W2MoO9 (Cmmm), +3.6% biaxial strain in the (001) plane
functional: PBE0@PBE
calculated band gap: 2.4 eV

WSeTe, sheet, biaxial strain ε<sub>∥</sub> = +1.2%
functional: r2SCAN+rVV10
calculated band gap: 1.3 eV

hexagonal ordered W<sub>0.25</sub>Mo<sub>0.75</sub>Te<sub>2</sub> (P-6m2)
functional: rVV10
lattice parameter a: 3.598 Å
c-axis length: 28.47 Å
mass density: 7.765 g/cm^3
average nearest-neighbour interatomic distance: 2.766 Å
min. Te–1NN distance: 2.765 Å
maximum first-shell bond length around tellurium: 2.769 Å

hexagonal MoP (P6<sub>3</sub>/mmc), initial space group P63/mmc
functional: DFT-PBEsol
atomic volume: 14 Å^3/atom
experiment: MoP (P-6m2): volume 14.35 Å³/atom (diffraction)

GaAl5P3As3 (P3m1)
functional: DFT-PBEsol
compression modulus: 79 GPa

trigonal ordered In<sub>0.5</sub>Ga<sub>0.5</sub>Se<sub>0.5</sub>Te<sub>0.5</sub> (P-3m1), biaxially strained by +2% in the (0001) plane
functional: PBE+D3(BJ)
lattice parameter a: 4.126 Å
c-axis length: 16.48 Å
mass density: 5.347 g/cm^3
average nearest-neighbour interatomic distance: 2.656 Å
min. In–1NN distance: 2.628 Å
maximum first-shell bond length around indium: 2.818 Å

trigonal TaWMo<sub>2</sub>Se<sub>8</sub> (P3m1), under biaxial strain of +2% in the (0001) plane, other dimensions fixed
functional: optB88-vdW
mean density of states in a window of roughly ±0.4 eV centred on E<sub>F</sub>: 0.195 states/eV per atom

Ru2PtAgAl4 (#166)
functional: PW91
calculated band gap: 0.0 eV

orthorhombic NaCoO<sub>2</sub> (Pmmn), under uniaxial strain of +1% in the [001] direction
functional: MACE-MPA-0+D3(BJ) (machine-learned potential)
E(ε) − E(0): 0.497 meV per atom
applied uniaxial stress (σ > 0 for tension): 1.506 GPa

ScAsSe<sub>2</sub>Te, sheet, with the lattice vectors of ScSbSe<sub>2</sub>Te
functional: DFT-PBE
remark: doubtful: differences from other cells or methods may come from unequal k-meshes, smearings or other settings
softest optical mode frequency at q = 0 (negative if unstable): 18.83 cm-1

orthorhombic WSi (Cmmm)
functional: optB88-vdW
heat of formation: 0.3 eV per atom

α-W, biaxially strained by -3% in the (001) plane
functional: rVV10
mean density of states in a window of roughly ±0.2 eV centred on E<sub>F</sub>: 0.472 states/eV per atom
average v<sub>F</sub>: 8.026 10⁵ m/s
E(ε) − E(0): 52.39 meV per atom
half-trace of the in-plane stress tensor (compression negative): -17.93 GPa